## germanium carbide (GeC) (space group #187), biaxially strained by -3% in the (0001) plane
PBEsol results
strain-induced change in total energy: 35.40 meV/atom
mean in-plane normal stress in the tension-positive convention: -16.37 GPa

## CaZnPH (space group #166)
PBEsol results
Debye temperature Θ$_{D}$ from the average sound velocity: 490.5 K

## MnSe (space group Cmc21)
HSE06 results
computed band gap E$_{g}$: 3.5 eV
measured: MnSe (NaCl type, Fm-3m): band gap 2.5 eV

## RhPt$_{2}$Zn (space group #123)
HSE12s results
volume: 14 Å³/atom

## K2ThBr6 (space group P-31m), -1% uniaxial strain along [11-20]
HSE06+D3(BJ) results
volume: 38 Å³/atom

## lithium zinc chloride (Li$_{2}$ZnCl$_{4}$) (space group #111)
r²SCAN results
ΔH$_{f}$: -1.8 eV atom⁻¹

## 2H-stannic sulfide, biaxially strained by +1.6% in the (10-10) plane
rVV10 results
remark: without LO-TO splitting
maximum zone-center phonon frequency (no LO-TO splitting): 311 cm^-1
measured: unstrained SnS2 (P-3m1): highest zone-centre phonon 339 cm⁻¹ (single crystal, room-temperature far-infrared reflectivity)

## Na$_{2}$NiO$_{2}$ (space group #164)
r²SCAN results
maximum local spin moment: 1.369 μ_B

## Sr$_{2}$MgNSb (space group #123)
PBE0-1/3 results
remark: doubtful: it includes the strain energy of another functional's geometry
energy of mixing ΔE$_{mix}$ (reference states: Sr$_{3}$NSb and Mg$_{3}$NSb, both in space group Pm-3m): 40.58 meV/atom

## BaAl$_{2}$Se$_{4}$ (space group #66)
PBEsol results
volume: 28 Å³/atom

## BTe (space group #164)
LDA results
computed band gap E$_{g}$: 1.5 eV

## Mo$_{4}$S$_{7}$Te (space group #160)
PET-MAD-S 1.6 (machine-learned potential) results
ΔH$_{f}$: -0.7 eV atom⁻¹